Calculated properties

ordered Sn0.75Si0.25O2 (space group #12)
functional: MACE-MPA-0+D3(BJ) (machine-learned potential)
enthalpy of formation: -2.1 eV/atom

Hf3GeO8 (space group C2/m)
functional: SevenNet-0 (machine-learned potential)
enthalpy of formation: -3.1 eV/atom

alpha-GeSe (space group Pnma)
functional: LDA
remark: doubtful: it includes the strain energy of another functional's geometry
enthalpy of formation: -0.2 eV/atom
experiment: formation enthalpy -50.3 kJ/mol (298.15 K, fluorine combustion calorimetry)

ZrO2 (space group P42/nmc)
functional: r2SCAN
remark: doubtful: it includes the strain energy of another functional's geometry
enthalpy of formation: -3.8 eV/atom
experiment: ZrO2 (baddeleyite, P21/c): formation enthalpy -258.2 kcal/mol

ordered Zr0.75Ti0.25S2, two-dimensional crystal
functional: PBEsol
enthalpy of formation: -1.5 eV/atom

CsAsO2 (space group Pbcm)
functional: r2SCAN
enthalpy of formation: -1.7 eV/atom

Cs4SnGeICl11 (space group Cm)
functional: PBEsol
enthalpy of formation: -1.5 eV/atom

zirconium tetrachloride (space group #13)
functional: PBE
remark: doubtful: it includes the strain energy of another functional's geometry
enthalpy of formation: -1.9 eV/atom
experiment: formation enthalpy -980.52 kJ/mol (polycrystal, 298.15 K, chlorination calorimetry)

Heusler Co2FeGe
functional: PBEsol
enthalpy of formation: -0.2 eV/atom
experiment: formation enthalpy -46.39 kJ/mol (powder, 298 K, high-temperature direct synthesis calorimetry)

ordered PbZr0.5Hf0.5O3 (space group #87)
functional: PBE
remark: doubtful: it includes the strain energy of another functional's geometry
enthalpy of formation: -2.5 eV/atom

β-AlGaO3 (space group #12)
functional: SevenNet-l3i5 (machine-learned potential)
enthalpy of formation: -2.4 eV/atom

BiSbSeTe2 (space group #160), two-dimensional crystal, 1-layer-thick film
functional: PBE+D3(BJ)
enthalpy of formation: -0.1 eV/atom

ordered Na0.5Li0.5TaO3 (space group #146)
functional: PBE
remark: doubtful: it includes the strain energy of another functional's geometry
enthalpy of formation: -2.7 eV/atom

Na2TaNbO6 (space group R-3)
functional: WC
remark: doubtful: it includes the strain energy of another functional's geometry
enthalpy of formation: -2.7 eV/atom

distrontium cuprate (space group #71)
functional: optB86b-vdW
remark: doubtful: it includes the strain energy of another functional's geometry
enthalpy of formation: -2.3 eV/atom

CuInSTe (space group #160)
functional: PBEsol
enthalpy of formation: -0.3 eV/atom